Computed values

| Crystal | Symmetry | System | Theory | Average volume per atom [Å3/atom] | experimental value |
|---|---|---|---|---|---|
| RbLiS | F-43m | - | PBEsol | 28.7 | RbLiS (P4/nmm): volume = 23.67 Å³/atom (diffraction) |
| LaWF6 | Fm-3m, No. 225 | - | r2SCAN | 20.9 | - |
| Rb2NaAsBr2Cl4 | I4/mmm, No. 139 | - | HSE06 | 30.4 | - |
| ordered AlAs0.5Sb0.5 | I-42d, No. 122 | biaxially strained by -1.2% in the (001) plane | r2SCAN | 25.7 | - |
| CaZn2SO6 | R-3, No. 148 | - | r2SCAN+D3(BJ) | 10.9 | - |
| Ag2SiSe3 | C2/c, No. 15 | - | r2SCAN | 24.9 | - |
| Ba2LuPO6 | Fm-3m, No. 225 | - | HSE06 | 12.5 | - |
| Hg2Al | Cmmm, No. 65 | - | r2SCAN | 22.4 | - |
| BeZn3S4 | Amm2, No. 38 | - | PBEsol | 17.9 | - |
| K2CaZnF6 | Fm-3m | - | HSE06 | 15.4 | - |
| SrCaO2 | P4/mmm | 1 + 1 superlattice | revTPSS | 15.8 | - |
| In3Ga2Sb3Te3 | Pmm2, No. 25 | - | PBEsol | 33.3 | - |